DFT results

formula & space group & system & method & remark & result & experimental value \\
\hline
orthorhombic NbVN2 & Pmma & +1% biaxial strain in the (010) plane & GGA-PBE & - & density of states within about 0.2 eV of the Fermi energy 0.318 states/eV per atom; strain energy per atom 3.915 meV atom⁻¹; average in-plane stress (tensile positive) 6.599 GPa & - \\
rock-salt InAs & - & - & GGA-PBE & - & density of states within about 0.2 eV of the Fermi energy 0.606 states/eV per atom; average band velocity magnitude at EF 8.044 10⁵ m/s & - \\
tetragonal ZrMoS5 & I4mm & at 6 GPa & GGA-PBEsol & - & density of states within about 0.2 eV of the Fermi energy 0.453 states/eV per atom & - \\
cubic Ag2HgGe & F-43m & - & revPBE & - & density of states within about 0.2 eV of the Fermi energy 0.438 states/eV per atom; average band velocity magnitude at EF 8.516 10⁵ m/s & - \\
hexagonal MoReS2Te2 & P-6m2 & - & LDA & - & density of states within about 0.2 eV of the Fermi energy 0.417 states/eV per atom & - \\
hexagonal GdCo3B2 & P6/mmm & - & r²SCAN & - & density of states within about 0.2 eV of the Fermi energy 0.397 states/eV per atom; spin polarization P close to the Fermi level -18.62 %; highest spin moment of any atom 6.770 μB & - \\
rhombohedral GeIn2S2Te2 & R3m & on the lattice of GeAs2S2Te2 & rev-vdW-DF2 & - & density of states within about 0.2 eV of the Fermi energy 0.542 states/eV per atom & - \\
cubic MnRhNiSn & F-43m & - & LDA & - & density of states within about 0.2 eV of the Fermi energy 0.753 states/eV per atom; average band velocity magnitude at EF 3.956 10⁵ m/s; spin polarization P close to the Fermi level -30.91 %; highest spin moment of any atom 3.387 μB & - \\
cubic Ge & Ia-3 & - & GGA-PBE & - & density of states within about 0.2 eV of the Fermi energy 0.199 states/eV per atom; Hill-averaged shear modulus GH 38.35 GPa; modulus of elasticity (Hill average) 94.30 GPa; ΔE vs. the cubic diamond phase 135.4 meV atom⁻¹; Poisson's ratio (Hill) 0.230; Vickers hardness (empirical model) 5.791 GPa & Ge (Fd-3m): shear modulus = 54.8 GPa, Young's modulus = 141 GPa (orientation average), Poisson's ratio = 0.279, microindentation hardness = 7.644 GPa \\
tetragonal MnFePt3Ni3 & P4mm & - & GGA-PBEsol & - & density of states within about 0.2 eV of the Fermi energy 0.798 states/eV per atom; spin polarization P close to the Fermi level -25.28 %; highest spin moment of any atom 3.413 μB & - \\
hcp Cd & P63/mmc & - & PW91 & - & density of states within about 0.2 eV of the Fermi energy 0.219 states/eV per atom; average band velocity magnitude at EF 14.23 10⁵ m/s & - \\
orthorhombic LaFe2AsN & Cmcm & +2% biaxial strain in the (100) plane & MS2 & - & density of states within about 0.2 eV of the Fermi energy 0.607 states/eV per atom & - \\
cubic V3InN4 & Pm-3m & - & GGA-PBE & not the ground state & density of states within about 0.2 eV of the Fermi energy 0.767 states/eV per atom; spin polarization P close to the Fermi level 64.51 %; Hill-averaged shear modulus GH 113.4 GPa; modulus of elasticity (Hill average) 290.9 GPa; c12 143.8 GPa; c44 110.1 GPa & - \\
Pb2HfNbO6 & P4/mmm & - & LDA & - & density of states within about 0.2 eV of the Fermi energy 0.373 states/eV per atom & - \\
cubic Ag & Fm-3m & at 2.5 GPa & GGA-PBE & - & density of states within about 0.2 eV of the Fermi energy 0.269 states/eV per atom; average band velocity magnitude at EF 14.05 10⁵ m/s; polarization-averaged intraband plasma energy 9.090 eV; direction-averaged ρλ 8.535 10⁻¹⁶ Ω m² & Ag (Fm-3m) at ambient pressure: plasma energy = 9.02 eV (Drude fit to optical data) \\
CrB-type SrSi & - & -1.2% biaxial strain in the (100) plane & GGA-PBE & - & density of states within about 0.2 eV of the Fermi energy 0.370 states/eV per atom; strain energy per atom 2.298 meV atom⁻¹; average in-plane stress (tensile positive) -1.111 GPa & - \\
Pd & Fm-3m & +0.5% uniaxial strain along [111] & GGA-PBEsol & - & density of states within about 0.2 eV of the Fermi energy 2.143 states/eV per atom; average band velocity magnitude at EF 2.949 10⁵ m/s; strain energy per atom 0.187 meV atom⁻¹; σ_uniaxial (tensile > 0) 1.008 GPa & - \\
tetragonal AgCoO2 & P4/mmm & at 16 GPa & SCAN & not the ground state & density of states within about 0.2 eV of the Fermi energy 0.354 states/eV per atom; average band velocity magnitude at EF 5.777 10⁵ m/s; spin polarization P close to the Fermi level -23.79 %; highest spin moment of any atom 2.640 μB & - \\
HfCo2 & Fd-3m & - & LDA & - & density of states within about 0.2 eV of the Fermi energy 1.333 states/eV per atom; spin polarization P close to the Fermi level 0.85 %; highest spin moment of any atom 0.056 μB & - \\
Ag3Sb & P-6m2 & +2% biaxial strain in the (0001) plane, other dimensions held & LAK & doubtful & density of states within about 0.2 eV of the Fermi energy 0.327 states/eV per atom; average band velocity magnitude at EF 10.29 10⁵ m/s & - \\
cubic Mn3Ga & Fm-3m & - & r²SCAN & - & density of states within about 0.2 eV of the Fermi energy 0.452 states/eV per atom; average band velocity magnitude at EF 2.878 10⁵ m/s; highest spin moment of any atom 3.366 μB & Mn3Ga (I4/mmm): ordered moment = 2 μB (powder, for Mn, neutron diffraction) \\
rhombohedral Cu2ClI & R-3m & - & GGA-PBEsol & doubtful & density of states within about 0.2 eV of the Fermi energy 0.098 states/eV per atom & - \\
Ti2InC MAX phase & - & at 6 GPa & LDA (VWN) & - & density of states within about 0.2 eV of the Fermi energy 0.304 states/eV per atom & - \\
hexagonal Co4GeSi & P-6m2 & - & GGA-PBE & - & density of states within about 0.2 eV of the Fermi energy 0.937 states/eV per atom & - \\